Experiment gives YCd2 (P-3m1) a volume of 24.09 Å³/atom (diffraction). When the Y-Cd compound YCd2 (space group P6/mmm, #191) is calculated with r2SCAN-L, the volume is 24.5 Å^3/atom. When the Re-Co-Ga compound Re2CoGa (space group F-43m, #216) is calculated with WC (remark: doubtful: it includes the strain energy of another functional's geometry), the ΔEf is 0.13 eV per atom. When the rubidium thallium barium bromide RbTlBa2Br6 (space group R3, #146) (lattice fixed to that of KTlBa2Br6) is calculated with r2SCAN (remark: without LO-TO splitting), the top zone-centre optical mode is 135 cm⁻¹. Experiment gives unstrained SiO2 (amorphous) a static permittivity of 3.9 (298 K). We ran r2SCAN+D3(BJ) on silicon(IV) oxide (space group I-42d, #122) (uniaxial ε_[110] = +3%, ε⊥ = 0) and found that its static dielectric constant κ is 3.8. We ran MACE-MPA-0 (machine-learned potential) on B2AsN (space group P-4m2, #115) (remark: doubtful: it relaxed to a cell whose proportions differ from the given one's by over 8%) and found that its lowest optical-branch frequency at the BZ center (negative for an imaginary mode) is 313.4 cm⁻¹. We ran rVV10 on AsSeCl (space group P3m1, #156) (under 3 GPa) (remark: without LO-TO splitting) and found that its top zone-centre optical mode is 272 cm⁻¹. We ran r2SCAN on Si7Ge9 (space group P3m1) and found that its volume is 21.5 Å^3/atom. We ran BEEF-vdW on MoTiSiGe3 (space group C2) and found that its ΔEf is -0.24 eV per atom. We ran PBEsol on the yttrium iridium boride Y2Ir6B (space group Fm-3m, #225) and found that its bulk elastic modulus is 246 GPa. When ZnScGaS3Te (space group P1) is calculated with PBEsol, the bulk elastic modulus is 25 GPa. When the Ta-W compound Ta3W (space group Cmcm, #63) (lattice fixed to that of V3W) is calculated with r2SCAN, the bulk resistivity at room temperature is 5.9 μΩ cm. When the strontium cadmium oxide SrCd2O3 (space group P-3m1, #164) is calculated with RPA@r2SCAN, the ΔEf is -1.84 eV per atom. Experimentally, unstrained ZrCo2 (Fd-3m) has a volume of 13.89 Å³/atom (diffraction). When cubic Laves phase ZrCo2 (-1.6% uniaxial strain parallel to [001]) is calculated with r2SCAN, the volume is 13.3 Å^3/atom. We ran LDA on 4H-metallic silver ((0001) biaxial strain, ε = -1%) (remark: without LO-TO splitting) and found that its top zone-centre optical mode is 189 cm⁻¹. We ran r2SCAN on scheelite calcium wolframate and found that its max. Γ phonon freq. (computed cell) is 925.3 cm⁻¹. When the cadmium cobalt oxide CdCo2O3 (space group P3m1, #156) is calculated with WC (remark: not the ground state), the magnetic moment per atom is 1.00 μ_B/atom. We ran LDA on BaSr2MgO (space group P4/mmm) and found that its volume is 29.1 Å^3/atom. When Ca2Cu2AsSb (space group P-6m2) (-1.2% biaxial strain in the (10-10) plane) is calculated with PBEsol, the DOS within ~0.2 eV of EF is 0.180 states/eV per atom, the energy difference ΔE with respect to the unstrained lattice is 2.338 meV atom⁻¹ and the direction-averaged in-plane stress σip (positive for tension) is -1.530 GPa. We ran r2SCAN+SOC on Zr2Ta2SiGe (space group Imma, #74) ((001) biaxial strain, ε = -1%) and found that its volume is 18.1 Å^3/atom. When the sodium beryllium arsenide NaBe4As3 (space group P4/mmm, #123) is calculated with r2SCAN, the electron band mass is 0.41 m_e. We ran PBEsol on the tin lead silicide Sn2PbSi (space group R3m, #160) and found that its bulk elastic modulus is 45 GPa. As measured, WP2 (alpha, monoclinic OsGe2-type, C2/m) has a = 8.49, b = 3.162, c = 7.456 Å (single crystal, single-crystal X-ray diffraction, on the paper's own axes). As measured, unstrained WP2 (α, C2/m) has a density of 9.3 g/cm³. We ran r2SCAN on monoclinic tungsten diphosphide ((100) biaxial strain, ε = +3%) and found that its unit cell dimension a is 8.448 Å, its lattice parameter b is 3.285 Å, its lattice constant c is 7.699 Å, its volumetric mass density is 8.867 g cm⁻³, its average nearest-neighbor distance is 2.402 Å and its d_min(P–first shell) is 2.196 Å. When Ti4AlN2S (space group P-6m2, #187) is calculated with LDA, the DOS within ~0.2 eV of EF is 0.480 states/eV per atom. We ran r2SCAN+SOC on T′-lanthanum copper oxide (space group I4/mmm, #139) ((100)-plane biaxial strain: -2.25%, cell clamped out of plane) (remark: doubtful: the cell isn't fully relaxed) and found that its calculated electronic band gap is 0.00 eV. We ran WC on the zirconium niobium carbide ZrNb2C2 (space group Immm, #71) and found that its DOS within ~0.2 eV of EF is 0.320 states/eV per atom. When the cadmium mercury sulfide Cd3HgS4 (space group P-43m, #215) is calculated with r2SCAN, the volume is 25.5 Å^3/atom. When the magnesium ruthenium boride MgRu2B2 (space group P4/mbm, #127) is calculated with vdW-DF3-opt2, the volume is 10.6 Å^3/atom. We ran HSE06 on Pb2Ge2SeSTe2 (space group Pm, #6) (remark: doubtful: the cells may differ in a second way, such as a distortion that only some of them made, so their differences needn't come from the stated change) and found that its calculated electronic band gap is 1.34 eV. When RbMgAuS2 (space group Cmme) is calculated with HSE06 (remark: without LO-TO splitting), the top zone-centre optical mode is 371 cm⁻¹. In experiments on unstrained HfO2 (P21/c), the volume is 11.53 Å³/atom (diffraction). We ran r2SCAN on o-hafnium(IV) oxide (space group Pca2_1, #29) (-3% uniaxial strain parallel to [010]) and found that its volume is 10.8 Å^3/atom. We ran PBEsol on the V-W compound VW (space group R-3m, #166) (superlattice with a 4 + 4 repeat) and found that its calculated electronic band gap is 0.00 eV. When the rubidium beryllium oxide Rb2BeO2 (space group I4/mmm, #139) is calculated with evGW@r2SCAN, the calculated electronic band gap is 5.88 eV.